DFT results

LuLiS2 (space group R-3m), -3% isotropic strain within the (0001) plane by HSE06 -> unit cell dimension a 3.711 Å, lattice constant c 18.70 Å, theoretical density 5.494 g/cm³, ⟨d_NN⟩ 2.649 Å, shortest Lu nearest-neighbour distance 2.651 Å, maximum first-shell bond length around lutetium 2.651 Å; vs observed: unstrained LuLiS2 (R-3m): a = 3.813, c = 18.41 Å
C4H7I2NS2 (space group Cc), external pressure of 5 GPa by r2SCAN+D3(BJ) -> calculated minimum direct band gap 2.534 eV